Calculated properties

PBE+D3 run on monoclinic lanthanum phosphate finished: average volume per atom = 12.9 Å³/atom [experiment: volume = 12.66 Å³/atom (diffraction)]
r2SCAN+rVV10 run on 1T-tin diselenide finished: average volume per atom = 26.3 Å³/atom [experiment: volume = 25.74 Å³/atom (diffraction)]
MS2 run on iron trigallide (P42/mnm) finished: average volume per atom = 15.4 Å³/atom [experiment: volume = 16.12 Å³/atom (diffraction)]
revTPSS run on ilmenite (iron(II) titanate) finished: average volume per atom = 10.3 Å³/atom [experiment: volume = 10.53 Å³/atom (diffraction)]
GGA-PBEsol run on NaV2O5 (Pmmn) finished: average volume per atom = 12.2 Å³/atom [experiment: volume = 12.25 Å³/atom (295 K, diffraction)]
vdW-DF-cx run on OsSe2 (Pa-3) finished: average volume per atom = 17.7 Å³/atom [experiment: volume = 17.52 Å³/atom (diffraction)]
AM05 run on Zn3As2 (P42/nmc) finished: average volume per atom = 20.0 Å³/atom [experiment: volume = 20.33 Å³/atom (diffraction)]
SCAN run on β-brass (CuZn) (Pm-3m) finished: average volume per atom = 12.2 Å³/atom [experiment: volume = 12.77 Å³/atom (diffraction)]